DFT results

zirconium silicate [I41/amd, no. 141], +1.5% biaxial strain in the (001) plane
functional: PBEsol
calculated bandgap: 4.56 eV
experiment: unstrained ZrSiO4 (I41/amd): band gap 7.1 eV (estimate from synchrotron-excited luminescence spectra)

TlPbI3 [Pm-3m], at 2 GPa
functional: rVV10
min. optical phonon freq. at Γ (imag. as negative): -41.11 cm⁻¹

WMo3S8 [Pmm2, no. 25], +2% biaxial strain in the (010) plane
functional: PBE+D3(BJ)
maximum distance from Mo to its first-shell neighbors: 2.422 Å
strain along the (010) plane normal: -0.655 %

SnGe4SSe4 [C2/m]
functional: PET-OMAD-S (machine-learned potential)
arithmetic mean of the Voigt and Reuss shear moduli: 30.34 GPa
polycrystalline Young's modulus (Hill): 77.59 GPa
Poisson's ratio (Hill): 0.279
longitudinal wave velocity of the polycrystalline aggregate: 4.151 km/s
speed of sound (shear waves, polycrystal): 2.299 km/s
Debye temperature Θ_D from the average sound velocity: 272.5 K

SnSi5 [C2/m, no. 12]
functional: PBE
remark: doubtful: it includes the strain energy of another functional's geometry
E_form: 0.08 eV atom⁻¹

Fe3Co2Ni7 [Pmmm, no. 47], -1% biaxial strain in the (001) plane
functional: PBE
unit-cell parameter a: 3.476 Å
lattice parameter b: 3.558 Å
unit-cell parameter c: 10.65 Å
crystallographic density D_x: 8.779 g cm⁻³
mean nearest-neighbour (NN) spacing: 2.477 Å
min. Fe–1NN distance: 2.464 Å

NiSi2 [Fm-3m], at 1.5 GPa
functional: PBE
min. optical phonon freq. at Γ (imag. as negative): 302.9 cm⁻¹

Y3GaP4 [Pm-3m]
functional: PET-MAD-S 1.6 (machine-learned potential)
remark: without LO-TO splitting
highest optical phonon frequency at Γ: 290 cm⁻¹

Sc2Au2O3Se3 [C2, no. 5], +1% uniaxial strain along [100]
functional: PBEsol
unit-cell parameter a: 12.21 Å
lattice parameter b: 3.937 Å
unit-cell parameter c: 8.917 Å
crystallographic density D_x: 7.257 g cm⁻³
mean nearest-neighbour (NN) spacing: 2.135 Å
min. Sc–1NN distance: 1.948 Å

NbW2Ta [P2/m, no. 10], -2.4% biaxial strain in the (001) plane
functional: r2SCAN
V/N: 16.5 Å³/atom

Ti2SiGe [C2/m]
functional: LDA
V/N: 14.5 Å³/atom

ScLuTa2O8 [P2], +1.5% uniaxial strain along [001]
functional: PBEsol
hole eff. mass (directional harmonic avg.): 2.401 m_0

SnGe2S3 [P4/mmm, no. 123]
functional: PBEsol
E_form: -0.30 eV atom⁻¹

lithium metaarsenite [R-3m, no. 166]
functional: r2SCAN
calculated E_g (direct): 1.843 eV

Hf3ZrO8 [Pmm2, no. 25], +3% biaxial strain in the (010) plane
functional: PBEsol
maximum distance from Zr to its first-shell neighbors: 2.093 Å
strain along the (010) plane normal: -2.307 %

CaH2O2, sheet, +1.5% biaxial strain in its plane
functional: r2SCAN
remark: without LO-TO splitting
highest optical phonon frequency at Γ: 3869 cm⁻¹

HfZrAs2P2 [Pm], -1.2% uniaxial strain along [100]
functional: PBE
maximum distance from As to its first-shell neighbors: 2.960 Å
average Poisson strain: 0.312 %

AuAgTe4 [P2/c, no. 13], -4.5% biaxial strain in the (100) plane
functional: HSE03
calculated bandgap: 0.00 eV
experiment: unstrained AuAgTe4 (P2/c): band gap 0 eV (metallic, no gap)

tetragonal barium titanate, +1.2% biaxial strain in the (110) plane
functional: PBE
remark: doubtful
hole eff. mass (directional harmonic avg.): 1.337 m_0

NaAuRe2O8 [I-4, no. 82], on the lattice of CuAuRe2O8
functional: PBEsol
calculated bandgap: 1.14 eV

kesterite CZTSe [I-4, no. 82]
functional: PBE
unit-cell parameter a: 5.769 Å
unit-cell parameter c: 11.53 Å
crystallographic density D_x: 5.429 g cm⁻³
mean nearest-neighbour (NN) spacing: 2.469 Å
min. Sn–1NN distance: 2.620 Å
maximum distance from Sn to its first-shell neighbors: 2.620 Å
experiment: a = 5.681 Å (tetragonal), density 5.671 g/cm³ (tetragonal, single crystal, grown by Bridgman method, X-ray density)

AlCoPtNi [Pmmm, no. 47], +2% uniaxial strain along [001]
functional: LDA
density of states N(E) averaged over approximately E_F ± 0.2 eV: 1.123 states/eV per atom
Fermi velocity averaged over the Fermi surface: 2.267 10⁵ m/s
electron spin polarization in an energy window around E_F: -50.18 %
largest local spin magnetic moment μ_spin: 1.142 Bohr magnetons

MnCoNi2 [Pmmm], -1.6% uniaxial strain along [100]
functional: PBEsol
density of states N(E) averaged over approximately E_F ± 0.4 eV: 1.284 states/eV per atom
largest local spin magnetic moment μ_spin: 2.798 Bohr magnetons
strain energy: 2.615 meV atom⁻¹
axial stress under uniaxial loading (tensile positive): -4.890 GPa

CuSbCl2I2 [P3m1], at 1 GPa
functional: LDA
V/N: 25.6 Å³/atom